Computed values

CsCl-type RhIn [Pm-3m] by PBE -> volume per atom 17.0 Å³/atom; vs lab value: volume 16.32 Å³/atom (diffraction)
Al₂GaScN₄ [P4mm, No. 99] by PBEsol -> volume per atom 9.4 Å³/atom